## BaIrSbO6(11-20) in #149, slab thickness = 10.6 Å
DFT-r2SCAN results
largest local magnetic moment (spin contribution): 0.558 μB

## η-Mn3N2(101) in #139, slab thickness = 5.4 Å
DFT-HSE06 results
remark: not the ground state; doubtful: the result may owe much to the strain of another method's geometry
largest local magnetic moment (spin contribution): 3.853 μB

## LiSc2NbO6 in R3, W substituting for Nb, 1 in 4
DFT-HSE06 results
remark: doubtful: differences from other cells or methods may come from unequal k-meshes, smearings or other settings
largest local magnetic moment (spin contribution): 0.445 μB

## nickel thallium osmium oxide (NiTl2OsO6) in #225, chromium at the nickel position (Cr_Ni), 1 of 4 replaced
r2SCAN+rVV10 results
remark: not the ground state
largest local magnetic moment (spin contribution): 2.462 μB

## BaRh2F12 in P-1, sheet, 1 layer
HISS results
largest local magnetic moment (spin contribution): 1.222 μB

## La2FeAlO6 in C2/m
mBJ results
largest local magnetic moment (spin contribution): 4.123 μB

## CsAgRuBrCl5 in #1
DFT-HSE06 results
remark: doubtful: the cells may be in different spin or electronic states, so their differences needn't come from the stated change
largest local magnetic moment (spin contribution): 1.565 μB

## tetragonal BaTiO3 in #99, scandium at the titanium position (Sc_Ti), 1 of 8 replaced
r2SCAN+D3(BJ) results
largest local magnetic moment (spin contribution): 0.073 μB

## gadolinium iron aluminum sulfide (Gd3FeAlS7) in #173, neutral interstitial fluorine (F_i), supercell size: 24 atoms
ωB97X results
largest local magnetic moment (spin contribution): 6.846 μB

## honeycomb layered Na3SbCo2O6(010), slab thickness = 4.5 Å
DFT-HSE06 results
largest local magnetic moment (spin contribution): 2.559 μB

## CrZn4 intermetallic, (110)-oriented film, parent-cubic {210} orientation, with a thickness of about 13 Å
DFT-r2SCAN results
remark: doubtful: the result may have an error that comes from the set-up or the analysis
largest local magnetic moment (spin contribution): 3.635 μB

## Y2NiF8 in C2/m, (110) surface, 5.5 Å film
SOGGA results
largest local magnetic moment (spin contribution): 1.686 μB

## TaIrCoAl in R3m
PBEsol+SOC results
largest local magnetic moment (spin contribution): 1.266 μB
magnitude of the largest atomic orbital magnetic moment: 0.061 μB

## wolframite NiWO4
revTPSS results
remark: not the ground state
largest local magnetic moment (spin contribution): 1.593 μB
lab value: ordered moment 2.25 μB (single crystal, for Ni, single-crystal neutron diffraction)

## rubidium chromium hydride (Rb3CrH6) in #225
DFT-HSE06 results
largest local magnetic moment (spin contribution): 2.415 μB

## beta-V2O5, germanium at the oxygen position (Ge_O) (site 5 of 5), 1 of 20 replaced
DFT-r2SCAN results
remark: doubtful: differences from other cells or methods may come from unequal k-meshes, smearings or other settings
largest local magnetic moment (spin contribution): 0.831 μB

## zircon-type HoVO4(110), slab thickness = 5.0 Å
DFT-HSE06 results
largest local magnetic moment (spin contribution): 3.937 μB

## K2NiF4 in I4/mmm, (001) surface, 13.0 Å film
DFT-r2SCAN results
remark: not the ground state
largest local magnetic moment (spin contribution): 1.724 μB

## NaBa2Ni3O6 in Fmmm
AK13 results
largest local magnetic moment (spin contribution): 0.368 μB

## francium palladium bromide (Fr2PdBr6) in #225, cobalt at the palladium position (Co_Pd), 1 of 4 replaced
DFT-PBEsol results
remark: doubtful
largest local magnetic moment (spin contribution): 0.753 μB

## cerium aluminum carbide (Ce3AlC) in #221, zinc at the aluminum position (Zn_Al), 1 of 8 replaced
PBEsol+SOC results
largest local magnetic moment (spin contribution): 0.267 μB
magnitude of the largest atomic orbital magnetic moment: 0.135 μB

## Mn5NiS8 in I-4m2
HSE12s results
largest local magnetic moment (spin contribution): 4.098 μB

## Mn3Co4Pt in P-4m2
DFT-r2SCAN results
remark: doubtful
largest local magnetic moment (spin contribution): 3.946 μB

## CaFeSn3 in I4mm, (100) surface, 9.4 Å film
DFT-HSE06 results
remark: doubtful: the cells may differ in a second way, such as a distortion that only some of them made, so their differences needn't come from the stated change
largest local magnetic moment (spin contribution): 2.842 μB